Simulation summary

Task: estimate the MN12-SX result for Rb2TeBr2Cl2I2 [C2/m] (-1.5% uniaxial strain along [010]).
Answer: calculated direct gap Eg,dir 2.718 eV

Task: estimate the DFT (PBEsol) result for Ga4B3N6P [R3m].
Answer: calculated direct gap Eg,dir 0.838 eV

Task: estimate the DFT (r2SCAN) result for CaMoO4 [P4/nbm].
Answer: calculated direct gap Eg,dir 3.296 eV
As measured, CaMoO4 (tetragonal scheelite, I41/a) has a band gap of 4.5 eV (single crystal, optical absorption).

Task: estimate the PBE0-1/3 result for Ba2ZrS2Te2 [I4/mmm] (+3% axial strain in the [001] direction).
Answer: calculated direct gap Eg,dir 1.741 eV

Task: estimate the hybrid DFT (HSE06) result for CsTlCu2I4 [I222].
Answer: calculated direct gap Eg,dir 4.035 eV

Task: estimate the r²SCAN+D3(BJ) result for Hf2PtS6 [R-3] (using the Hf2PtSe6 cell parameters).
Answer: calculated direct gap Eg,dir 1.794 eV

Q: What does r²SCAN+rVV10 give for MgSn2Cl6 [C2/m]?
A: The calculated direct gap Eg,dir is 3.658 eV.

Task: estimate the HSE06+D3 result for HfZrTiSe6 [Cm] (uniaxial [100] strain of +2%, laterally clamped).
Answer: calculated direct gap Eg,dir 0.968 eV, energy relative to the unstrained structure 3.375 meV per atom and stress along the uniaxial loading direction (positive for tension) 2.299 GPa

Q: What does DD-r²SCANH give for 4H-SiC ([1-100]–[0001] shear strain: +1.2%)?
A: The calculated direct gap Eg,dir is 4.680 eV.
In experiments on unstrained SiC (3C, F-43m), the smallest direct gap is 6.0 eV (298 K).

Q: What does DFT (PBEsol) give for an ultrathin sheet of BiSbTe3?
A: The calculated direct gap Eg,dir is 1.029 eV.

Task: estimate the DFT (PBEsol) result for Li8TeSe3O16 [P2].
Answer: calculated direct gap Eg,dir 2.187 eV

Task: estimate the RS-DDH result for KInS2 [Pccn] (using the AgInS2 cell parameters) (remark: doubtful: a control may not isolate what it is meant to, or may not be quite as described).
Answer: calculated direct gap Eg,dir 2.874 eV and median optical excitation energy 7.197 eV

Task: estimate the rev-vdW-DF2 result for LiH3O2 [C2/m] (+1.5% equibiaxial strain in (001), other strain components zero).
Answer: calculated direct gap Eg,dir 4.878 eV

Q: What does HSE06@PBE give for a sheet of Sb4SSeTe4 (+2% uniaxial strain along a shortest lattice vector, other dimensions held)?
A: The calculated direct gap Eg,dir is 1.207 eV.

Task: estimate the HSE06+D3(BJ) result for Sr2MgCl6 [C2/m].
Answer: calculated direct gap Eg,dir 5.688 eV

Task: estimate the DFT (PBEsol) result for HgZn4S3Se2 [Imm2] (-2.4% biaxial strain in the (100) plane).
Answer: calculated direct gap Eg,dir 0.935 eV

Task: estimate the GW (G0W0@HSE06) result for CSe [Pnma] (pressurized to 0.5 GPa).
Answer: calculated direct gap Eg,dir 5.587 eV

Task: estimate the B3LYP result for C4N4O4Si [P21/c].
Answer: calculated direct gap Eg,dir 7.622 eV

Task: estimate the hybrid DFT (HSE06) result for CsBrF2 [P6_3/mmc].
Answer: calculated direct gap Eg,dir 4.912 eV, second-order elastic constant C11 16.84 GPa, second-order elastic constant C12 9.47 GPa, second-order elastic constant C13 10.88 GPa, second-order elastic constant C33 18.33 GPa and second-order elastic constant C44 -0.16 GPa

Q: What does HSE06+D3 give for Ga2TeS [R3m] (-1% axial strain in the [1-100] direction)?
A: The calculated direct gap Eg,dir is 1.393 eV, the energy relative to the unstrained structure is 0.726 meV per atom and the stress along the uniaxial loading direction (positive for tension) is -0.803 GPa.

Task: estimate the GLLB-SC result for InGa3Al4N8 [P3m1] (uniaxial [0001] strain of +2.25%, laterally clamped).
Answer: calculated direct gap Eg,dir 2.350 eV

Task: estimate the HSE12s result for Ba2WO5 [Pnma] (biaxial ε∥ = +1.5%, (001) plane).
Answer: calculated direct gap Eg,dir 4.520 eV
Experimentally, unstrained Ba2WO5 (Pnma) has a band gap of 3.9 eV (powder, UV-vis diffuse reflectance).

Task: estimate the B3PW91 result for GePtO4 [I41md].
Answer: calculated direct gap Eg,dir 3.066 eV

Task: estimate the WC result for Cs2SnBr4I2 [I4/mmm] (using the Cs2SnCl4I2 cell parameters).
Answer: calculated direct gap Eg,dir 0.459 eV
In experiments on Cs2SnBr4I2 (alloy, Fm-3m), the band gap is 1.63 eV (film, from diffuse reflectance spectra).

Q: What does GW (G0W0@PBE) give for Al2O3 [Pbca]?
A: The calculated direct gap Eg,dir is 8.192 eV.
As measured, Al2O3 (R-3c) has a band gap of 8.8 eV.

Q: What does HSE06+D3(BJ) give for C13H10N4S5 [C2]?
A: The calculated direct gap Eg,dir is 1.315 eV.

Q: What does hybrid DFT (HSE06) give for Hf3SnO8 [P-4m2]?
A: The calculated direct gap Eg,dir is 4.214 eV.

Q: What does PBEsol0 give for titanite-type CaGe2O5 [C2/c] ([100]–[010] shear strain: +5.4%)?
A: The calculated direct gap Eg,dir is 5.285 eV.

Task: estimate the DD-r²SCANH result for CdSnO3 [R-3c] (+2% equibiaxial strain in (0001), other strain components zero).
Answer: calculated direct gap Eg,dir 2.543 eV and median optical excitation energy 9.708 eV
Measurements on unstrained CdSnO3 (Pnma) find a band gap of 3.0 eV (powder).

Q: What does M08-HX give for GeSc4Se7 [P-3m1] (+0.75% axial strain in the [11-20] direction)?
A: The calculated direct gap Eg,dir is 4.040 eV.

Task: estimate the GFN1-xTB (tight binding) result for BN [F-43m].
Answer: calculated direct gap Eg,dir 9.876 eV
Measurements on BN (hexagonal (h-BN), P63/mmc) find a smallest direct gap of 6.45 eV (film, doped, 300 K, photocurrent excitation spectroscopy).

Q: What does HSE06+D3(BJ) give for C14H12N2S4 [P-1]?
A: The calculated direct gap Eg,dir is 1.607 eV and the direction-averaged hole mass mh (harmonic mean) is 4.073 m₀.